AlGa5Se6, neutral gallium vacancy (site 3 of 3) in a sheet, 36-atom supercell
functional: PBE
remark: doubtful
conduction band minimum below the vacuum level: 5.71 eV

Si2GeN4 [P21/m], (010) surface plane, 5.9 Å thick film
functional: HSE06@PBE
ionisation energy: 7.05 eV

Ge4HfSn2SiO16 [P1]
functional: PBEsol
electron band mass: 0.58 m_0

ordered Mg0.2Zn0.8Te [R3m]
functional: PBE
ΔH_f: -0.54 eV atom⁻¹

In4Ga2P3As3 [Cm]
functional: PET-OMat-S+D3(BJ) (machine-learned potential)
volume per atom: 25.2 Å³/atom

TaNbW2Mo2 [Amm2], (010) surface, 6.8 Å film
functional: SevenNet-0 (machine-learned potential)
γ_surf: 2.87 J/m^2

ordered ThSe0.5S2.5 [Pm]
functional: r²SCAN+D3(BJ)
remark: doubtful
electron band mass: 0.57 m_0

SrGa2Al2 [C2/m]
functional: PBE
average DOS within approximately ±0.2 eV of the Fermi level: 0.239 states/eV per atom

tetragonal BaO2, (001) surface plane, 10.4 Å thick film
functional: PW91
ionisation energy: 4.19 eV

CsO2 [I4/mmm], neutral carbon interstitial, biaxially strained by -2% in the (001) plane, supercell of 24 atoms, cesium-rich
functional: PET-OMat-S (machine-learned potential)
energy of formation: -3.74 eV

KLuF4 [R-3m], (11-20) surface plane, 3.9 Å thick film
functional: HSE06@PBE
conduction band minimum below the vacuum level: 1.11 eV

Pa3Sb4 [I-43d], zirconium replacing protactinium, 16.7% Zr substitution
functional: PBEsol
average DOS within approximately ±0.4 eV of the Fermi level: 1.885 states/eV per atom

SiGeO4 [Cmmm], neutral O vacancy (next to 2 Ge and 1 Si), 24-atom cell
functional: PBE
calculated widest DOS gap near the Fermi level E_F: 1.924 eV
calculated occupied-unoccupied gap: 1.924 eV

SnSi4C2Ge3 [Cm], neutral silicon vacancy (site 3 of 4), 30-atom supercell
functional: PBEsol
average DOS within approximately ±0.4 eV of the Fermi level: 0.208 states/eV per atom

LaCu2In, (110)-oriented film, ~7 Å thick, outermost In replaced by Au
functional: revPBE
work function: 2.53 eV

GaAlNP [P3m1], (11-20) surface plane, 8.7 Å thick film
functional: r²SCAN+D3(BJ)
remark: doubtful: it includes the strain energy of another functional's geometry
γ_surf: 0.58 J/m^2

Co2ZnSn [P4/mmm], (110) surface plane, 8.6 Å thick film
functional: PBE
average DOS within approximately ±0.2 eV of the Fermi level: 0.824 states/eV per atom
spin polarisation in the vicinity of the Fermi level: -19.29 %
largest atomic spin magnetic moment: 0.209 μ_B

YF3 [P-3m1], (10-10) surface plane, 6.8 Å thick film
functional: PBEsol
average nearest-neighbor distance: 2.196 angstrom
film thickness (nucleus to nucleus): 5.476 angstrom
minimum interatomic distance: 2.176 angstrom

CsRbB2C14 [Cm], neutral boron vacancy, 36-atom supercell, referenced to the pure elements
functional: PBEsol
energy of formation: 6.82 eV

YInN2 [P4/mmm], (110) surface plane, 9.5 Å thick film
functional: PBEsol
average nearest-neighbor distance: 2.311 angstrom
film thickness (nucleus to nucleus): 7.174 angstrom
minimum interatomic distance: 2.273 angstrom

BiSb3Se4Te2 [Pm], two-dimensional crystal, number of layers: 1
functional: HSE06@PBE
ionisation energy: 5.79 eV

HfNbO4 [P-4m2], neutral lithium interstitial, 24-atom supercell
functional: PBE
largest displacement magnitude among host-lattice atoms: 0.240 angstrom

NaInSe2 [R-3m], neutral Na-on-In antisite, 28-atom cell, from the pure elements
functional: PET-OMat-S (machine-learned potential)
energy of formation: 1.04 eV

RuNiGe2 [P21], (100) surface, 4.7 Å film
functional: PBEsol
average DOS within approximately ±0.2 eV of the Fermi level: 0.426 states/eV per atom

BTaO4 [I41/amd]
functional: PBEsol
lattice parameter a: 6.219 angstrom
c-axis lattice parameter: 5.480 angstrom
ρ_calc: 8.016 g/cm³
average nearest-neighbor distance: 1.565 angstrom
minimum interatomic distance: 1.470 angstrom
measured: a = 6.213, c = 5.486 Å (zircon type), density = 7.86 g/cm³ (behierite)

SnSSe [C2/m], two-dimensional crystal, number of layers: 1
functional: HSE06
calculated VBM–CBM gap: 1.65 eV
measured: SnSSe (alloy, P-3m1): band gap = 1.59 eV (nanostructure, diffuse reflectance)

CuAl7 [P2/m], neutral Al vacancy (site 1 of 5), 32-atom cell
functional: PBE
average DOS within approximately ±0.4 eV of the Fermi level: 0.382 states/eV per atom

MnP-type NiSi
functional: RPBE
average DOS within approximately ±0.2 eV of the Fermi level: 0.267 states/eV per atom

Sb2S3 [Pnma], two-dimensional crystal, 2-layer slab
functional: HSE06
calculated VBM–CBM gap: 1.79 eV
measured: bulk Sb2S3 (Pnma): band gap = 1.7 eV (0 K)

monoclinic GaAlO3, (001) surface plane, 11.1 Å thick film
functional: PBEsol
ionisation energy: 6.70 eV

W3MoS4Se4 [Pmm2], neutral tungsten on the sulfur site (next to 1 Mo and 2 W), 24-atom supercell
functional: HSE06
calculated occupied-unoccupied gap: 0.706 eV
net spin magnetization integrated over the cell: 2 μ_B
largest atomic spin magnetic moment: 1.811 μ_B

Zn3SSeTe [Cm], (010) surface plane, 8.2 Å thick film
functional: LDA
ionisation energy: 5.88 eV